We ran PBE+D3(BJ) on a two-dimensional structure of rhombohedral BiSbS3 (R3m, rhombohedral) (thickness of 2 layers) and found that its calculated Eg^dir is 0.625 eV. We ran DFT-PBEsol on the (11-20) surface of rhombohedral TiNbCN (R3m, rhombohedral) (slab thickness = 4.6 Å) (remark: doubtful) and found that its density of states within about 0.2 eV of the Fermi energy is 0.469 states/eV per atom. We ran DFT-PBEsol on Sn substituting for Al (next to 9 Al and 3 Mo) in NbMoAl10 (R-3) (1 in 40) and found that its density of states within about 0.4 eV of the Fermi energy is 0.234 states/eV per atom. We ran DFT-PBE on the (100) surface of monoclinic ordered Ge0.25Si0.75 (P2/m, monoclinic) (film thickness: 19.2 Å, termination: H) and found that its valence band maximum below the vacuum level is 4.62 eV. When a neutral In vacancy (next to 1 As and 3 Sb) in In3Ga2As3Sb2 (Cm) (30-atom cell) is calculated with PBEsol+D3, the maximum spin magnetic moment on a single atom is 0.075 Bohr magnetons. We ran SCAN on the (11-20) surface of rhombohedral Mg2PBr (R3m, rhombohedral) (slab thickness = 4.2 Å) and found that its EA is 3.33 eV. We ran DFT-PBE on a two-dimensional structure of orthorhombic ordered W0.5Mo0.5Te2 (Pmn2_1, orthorhombic) (thickness of 4 layers) and found that its workfunction is 4.30 eV. We ran DFT-PBE on a neutral missing zinc atom (VZn) (site 3 of 3) in trigonal ordered Cd0.25Zn0.75O (P3m1, trigonal) (32-site supercell) and found that its average outward relaxation of the first-neighbor shell around the defect is 0.207 angstrom and its greatest distance moved by any host atom is 0.238 angstrom. We ran DFT-PBEsol on the (010) surface of orthorhombic PbHfS3 (Pnma, orthorhombic) (slab thickness = 5.7 Å) (remark: doubtful: it includes the strain energy of another functional's geometry) and found that its surface energy γ is 0.67 J/m². When cubic ZnO (F-43m, cubic) is calculated with TPSS, the calculated widest DOS gap near the Fermi level EF is 0.799 eV and the calculated energy gap between occupied and unoccupied states is 0.799 eV. Experimentally, it has a band gap of 3.27 eV (zinc blende). When the (110) surface of LiIn (Pm-3m) (14.2 Å film) is calculated with r2SCAN+D4 (remark: doubtful), the workfunction is 3.49 eV. We ran hybrid DFT (HSE06) on a two-dimensional structure of monoclinic ordered SnSe0.75S1.25 (Cm, monoclinic) (1L nanosheet) and found that its calculated Eg^dir is 1.751 eV. When bulk SnSe0.75S1.25 (alloy, P-3m1) is measured, the optical gap is 1.71 eV (300 K, piezoreflectance). We ran DFT-PBE on orthorhombic ordered Zr0.5Ti0.5Si (Pmn2_1, orthorhombic) and found that its ΔEf is -0.84 eV/atom. We ran DFT (r2SCAN) on K4Ag2NbVS8 (F222) and found that its electron effective mass m* is 4.14 m_0. We ran DFT (r2SCAN) on titanium-site hafnium (HfTi) in tetragonal TiTaC2 (P4/mmm, tetragonal) (1/8 substitution) and found that its cell parameter a is 3.134 angstrom, its c-axis length is 4.408 angstrom, its average bond length at the dopant site (6 nearest neighbors) is 2.252 angstrom and its relative change in mean atomic volume is 1.205 %. When the (110) surface of B1 MgO (slab thickness = 6.0 Å) is calculated with PBE0@PBE, the EA is 2.19 eV. In the lab, MgO (Fm-3m) shows an electron affinity of 1 eV. When the (100) surface of alpha-cristobalite GeO2 (slab thickness = 9.9 Å) is calculated with rSCAN, the valence band maximum below the vacuum level is 8.81 eV. We ran revTPSS on the (100) surface of tetragonal HfSiSe (P4/nmm, tetragonal) (slab thickness = 3.6 Å) (remark: doubtful: it includes the strain energy of another functional's geometry) and found that its surface energy γ is 1.16 J/m². We ran DFT-PBEsol on a neutral Al-on-Ni antisite (9-fold site) in YNiAl (P-62m) (27-atom cell) and found that its average outward relaxation of the first-neighbor shell around the defect is 0.073 angstrom and its greatest distance moved by any host atom is 0.124 angstrom. When nitrogen-site carbon (CN) (next to 2 Hf, 2 Ti and 2 Zr) in orthorhombic HfZr2TiN4 (Cmmm, orthorhombic) (doped with 25% carbon) is calculated with DFT-PBE, the density of states within about 0.4 eV of the Fermi energy is 0.324 states/eV per atom. We ran DFT-PBEsol on the (11-20) surface of La2SbBi (R-3m) (9.2 Å film) and found that its surface energy γ is 0.99 J/m². When nitrogen-site carbon (CN) (site 1 of 6) in trigonal Hf2TiNb3N6 (P3m1, trigonal) (1/24 substitution) is calculated with DFT (r2SCAN), the cell parameter a is 3.025 angstrom, the c-axis length is 16.36 angstrom, the average bond length at the dopant site (6 nearest neighbors) is 2.219 angstrom and the relative change in mean atomic volume is 0.246 %. We ran DFT-PBEsol on the (11-20) surface of Zn2STe (P3m1) (6.1 Å film) and found that its EA is 3.54 eV. When the (110) surface of KNaAu2 (P4/mmm) (8.0 Å film) is calculated with DFT-PBE, the surface energy γ is 0.22 J/m². We ran DFT (LDA) on a two-dimensional structure of monoclinic ordered W0.5Mo0.5S2 (Pm, monoclinic) (1L nanosheet) (remark: doubtful: it includes the strain energy of another functional's geometry) and found that its ΔEf is -1.01 eV/atom. We ran WC on germanium-site phosphorus (PGe) (next to 1 Pb and 3 Si) in trigonal PbSi2Ge3 (P3m1, trigonal) (+0.75% (0001) biaxial strain ({111} of the parent cubic lattice), 1 out of 12 replaced) and found that its density of states within about 0.4 eV of the Fermi energy is 0.237 states/eV per atom. We ran RPBE on zirconium-site tantalum (TaZr) (6-fold site) in rhombohedral Ba2Zr7O16 (R-3, rhombohedral) (1/7 substitution) and found that its substitution energy E_sub is 2.62 eV. When orthorhombic ZrTiGe2O8 (Immm, orthorhombic) is calculated with MACE-MPA-0 (machine-learned potential), the ΔE_mix vs. Cmmm TiGeO4 and Cmmm ZrGeO4 is 7.585 meV/atom. When a two-dimensional structure of monoclinic TiSn3Se8 (P2/m, monoclinic) (thickness of 2 layers) is calculated with r2SCAN+rVV10, the valence band maximum below the vacuum level is 6.28 eV. When the (100) surface of tetragonal Li3PSe4 (I-42m, tetragonal) (slab thickness = 11.9 Å) is calculated with hybrid DFT (HSE06), the calculated Eg^dir is 2.353 eV. When a neutral missing selenium atom (VSe) (site 2 of 3) in a sheet of ordered Sb2S0.5Se2.5 (20-site supercell) is calculated with TPSS, the EA is 4.53 eV. We ran HSE06@PBE on tetragonal K2TaNbO6 (P4/mmm, tetragonal) and found that its calculated band gap is 3.66 eV. Measurements on KTa0.5Nb0.5O3 (alloy) find a band gap of 3.6 eV.